First-principles data

DFT-LDA run on GeSi4Sn (P3m1) finished: energy of formation = 0.10 eV/atom
DFT (r2SCAN) run on As2BaPd2 (P4/mmm) finished: energy of formation = -0.86 eV/atom
DFT-LDA run on BaMg2Pb (P4/mmm) (remark: doubtful: it includes the strain energy of another functional's geometry) finished: energy of formation = -0.11 eV/atom
PET-OMat-S (machine-learned potential) run on Cd3MgSe2Te2 (P3m1) finished: energy of formation = -0.65 eV/atom
DFT (r2SCAN) run on HfSiO4 (hafnium silicate) (P-6m2) finished: energy of formation = -3.30 eV/atom; vs measured: HfSiO4 (I41/amd): formation enthalpy = -2050 kJ/mol (powder, 298 K, drop solution calorimetry)
DFT (PBE) run on ScTaO4 (scandium tantalate) (Pnc2) finished: energy of formation = -3.25 eV/atom
DFT (r2SCAN) run on Mo4S3Se2Te3 (P3m1) (remark: doubtful: it includes the strain energy of another functional's geometry) finished: energy of formation = -0.59 eV/atom
PET-OMat-S (machine-learned potential) run on GeSi4C5 (P3m1) finished: energy of formation = -0.12 eV/atom
PW91 run on SnSiO4 (I41/amd) finished: energy of formation = -2.04 eV/atom
revTPSS run on ZnLiAl (P4mm) (remark: doubtful: it includes the strain energy of another functional's geometry) finished: energy of formation = 0.03 eV/atom
rSCAN run on Al4N2AsSb (P-42m) finished: energy of formation = -0.59 eV/atom
PET-MAD-S 1.6+D3(BJ) (machine-learned potential) run on ordered Ta0.5Nb0.5N (Imm2) finished: energy of formation = -1.40 eV/atom